DFT results

Compound & Space group & Case & Theory & Remark & Result & experiment \\
\hline
orthorhombic CrNiO8Os2 & Cmmm & - & r2SCAN meta-GGA & - & volume 10.2 Å³ per atom & - \\
tetragonal gallium niobate (GaNbO4) & P-421m & - & G0W0 from r²SCAN & - & least direct gap by G0W0 from r2SCAN 3.64 eV; excess of the least direct gap over the band gap by G0W0 from r2SCAN 0.00 eV & - \\
orthorhombic Ge4Ho3Pd4 & Immm & - & r2SCAN meta-GGA & - & density 9.94 g/cm³; energy above competing phases -8 meV/atom; states at Fermi level 0.58 per eV per atom & - \\
SrHgO2 & P2/c & - & r2SCAN meta-GGA & - & calculated band gap 2.85 eV & - \\
γ-lithium thiophosphate & - & - & r2SCAN meta-GGA & - & electronic permittivity by r2SCAN 3.87 & - \\
tetragonal AsCaYb & I4/mmm & - & r2SCAN meta-GGA & - & energy of formation -1.07 eV per atom & - \\
orthorhombic BeCu2Os3Sc3 & Imm2 & - & r2SCAN meta-GGA & - & volume 15.3 Å³ per atom & - \\
CeNiAs & P63/mmc & - & r2SCAN meta-GGA & - & volume 19.6 Å³ per atom & - \\
LaLuO3 & C2/m & - & HSE06 hybrid DFT & - & calculated band gap 5.35 eV & LaLuO3 (Pnma): optical gap = 5.6 eV (at an unstated temperature, on a single crystal) \\
Cr5F12 & P-1 & - & r²SCAN+U & - & density 3.20 g/cm³ & - \\
Pt5SbTe4 & R3m & - & a Pourbaix diagram (r²SCAN, with tabulated energies of ions and oxides) & - & share of its atoms other than O and H that dissolve or leave as gas at pH 1 and 0.8 V 40 %; volume of the solids with oxygen that it turns into at pH 1 and 0.8 V, over its own 0.2; driving force to decompose in water at pH 1 and 0.8 V 0.48 eV per atom & - \\
monoclinic CoCuF7Rb & Pm & - & r²SCAN+U & - & net moment 0.00 μB per atom & - \\
Cs2Pt2CrS4 & Cmcm & - & GGA-PBE & - & net moment 0.00 μB per atom & - \\
Tl2TeBr6 & Fm-3m & - & GGA-PBE & - & density 5.23 g/cm³; energy above competing phases 26 meV/atom; cohesive energy 2.25 eV/atom & - \\
NdMnO3 & Pnma & - & r²SCAN+U+rVV10 & 4f moments left out; the magnetic order is undecided & largest atomic moment 3.36 μB; magnetisation 0.78 T; size of the spin polarisation at Fermi level 100 %; lead of parallel spins over the best other order 5 meV per magnetic atom & ordered moment = 3.22 μB (for Mn, 1.5 K, neutron powder diffraction) \\
monoclinic CoCrO5P & C2/c & element: Cr & PBEsol+U+V & - & mean U by linear response 6.59 eV; mean V to the ligands by linear response 1.23 eV; d share of the valence-band top by PBEsol+U+V 18 % & - \\
cubic silver hexafluoroantimonate (AgSbF6) & Fm-3m & - & GGA-PBE & - & volume 21.3 Å³ per atom & AgSbF6 (Ia-3): volume = 14.70 Å³/atom (diffraction) \\
rhombohedral magnesium hexafluorozirconate (MgZrF6) & R-3 & - & r²SCAN+rVV10 & - & density 3.49 g/cm³; cohesive energy 5.63 eV/atom & - \\
Rb2CoPtF6 & P4/mmm & - & r²SCAN linear response, Monte Carlo & - & Néel temperature by linear response 442 K & - \\
monoclinic H2Li4Mn3S6 & C2 & - & r2SCAN meta-GGA & - & energy of formation -1.05 eV per atom & - \\
cubic F6LiLuRb2 & Fm-3m & - & GGA-PBE & - & net moment 0.00 μB per atom & - \\
Bi2ThO4F2 & I4/mmm & - & r2SCAN meta-GGA & - & density 9.38 g/cm³; energy above competing phases 53 meV/atom; cohesive energy 5.27 eV/atom & - \\
hexagonal BeF4KLi & P63 & - & GW (G0W0 from r²SCAN) & - & calculated band gap 12.17 eV & - \\
monoclinic F5RbSbTl & Cm & gap: HSE06, wavelength: 589, thickness: 500 & r²SCAN+rVV10 with independent particles and HSE06's gap & - & electronic permittivity by independent particles 2.98 & - \\
tetragonal AlNNd2O3 & I4mm & - & the Hubbard-I limit (on PBEsol, with multiplets scaled to measurement) & - & f ion's valence in the Hubbard-I limit 3; energy to bring an electron from the filled bands into the f shell, in the Hubbard-I limit 4.7 eV & - \\
rhombohedral BaBr3Cs & R-3 & - & HSEsol & - & calculated least direct gap 5.70 eV; density 3.56 g/cm³; energy above competing phases 48 meV/atom & BaBr3Cs (phase not stated): density = 3.8 g/cm³ (single crystal, Eu-doped) \\
orthorhombic BiF3Lu2O3 & Imm2 & - & HSE06 hybrid DFT & - & volume 13.5 Å³ per atom & - \\
rhombohedral Mo3O6V & R-3 & - & r²SCAN+U & - & density 6.26 g/cm³; energy above competing phases 3 meV/atom & - \\
Ba2PbTiO6 & Fm-3m & - & HSE06 hybrid DFT & - & energy of formation -2.45 eV per atom & - \\
cubic sodium cuprate(III) (NaCuO2) & Fd-3m & - & r2SCAN meta-GGA & - & energy of formation -1.09 eV per atom & - \\
hexagonal Lu2O5RbSc & P-6m2 & - & G0W0 from r²SCAN (with r²SCAN's spin-orbit coupling added) & - & calculated least direct gap by G0W0 with spin-orbit coupling 5.73 eV; calculated excess of the least direct gap over the band gap by G0W0 with spin-orbit coupling 0.27 eV & - \\
tetragonal BaK2S4Si & I-42m & - & HSEsol & - & volume 26.1 Å³ per atom & - \\